Simulation summary

Calculations on ZrAgAl [P63/mmc] with r2SCAN yield an a-axis lattice constant of 4.530 angstrom and a lattice parameter c of 6.293 angstrom.

Calculations on AgNCO [P2₁/m, no. 11] with r2SCAN+rVV10 yield an a-axis lattice constant of 3.275 angstrom, a unit-cell edge length b of 6.109 angstrom and a lattice parameter c of 5.609 angstrom. In the lab, it shows a = 5.474, b = 6.378, c = 3.417 Å (neutron powder diffraction, on the paper's own axes).

With r2SCAN, we obtain for Ag₂V₃ [I4/mmm, no. 139] an a-axis lattice constant of 3.017 angstrom, a lattice parameter c of 16.37 angstrom, a theoretical density of 8.213 g/cm³, an average nearest-neighbor distance ⟨dNN⟩ of 2.626 angstrom and a shortest interatomic distance of 2.513 angstrom.

With r2SCAN, we obtain for Ga substituting for Zn in ZnAl3 [C2/m] (1 in 9) an a-axis lattice constant of 4.886 angstrom, a unit-cell edge length b of 2.815 angstrom, a lattice parameter c of 9.241 angstrom, a mean distance between the dopant and its 12 nearest neighbours of 2.814 angstrom and a relative change in volume per atom of 0.371 %.

With PBEsol, we obtain for BiLa₃O₆ [R3̄, no. 148] an a-axis lattice constant of 10.18 angstrom and a lattice parameter c of 11.87 angstrom.

Calculations on substitutional Ge on the Si site (GeSi) (4-fold site) in Pd₄MgSr₂Si₃ [P4̄m2, no. 115] (1 in 12) with r2SCAN yield an a-axis lattice constant of 4.334 angstrom, a lattice parameter c of 10.24 angstrom, a mean distance between the dopant and its 4 nearest neighbours of 2.674 angstrom and a relative change in volume per atom of 0.400 %.

With r2SCAN, we obtain for substitutional Al on the Si site (AlSi) (next to 3 Ge and 1 Si) in ordered Ge₀.₇₅Si₀.₂₅ [C2, no. 5] (1 in 6) an a-axis lattice constant of 8.365 angstrom, a unit-cell edge length b of 8.355 angstrom, a lattice parameter c of 6.982 angstrom, a mean distance between the dopant and its 4 nearest neighbours of 2.498 angstrom and a relative change in volume per atom of 0.881 %.

Calculations on TaSiC₂ [Cm, no. 8] with r2SCAN yield an a-axis lattice constant of 5.565 angstrom, a unit-cell edge length b of 3.213 angstrom and a lattice parameter c of 22.00 angstrom.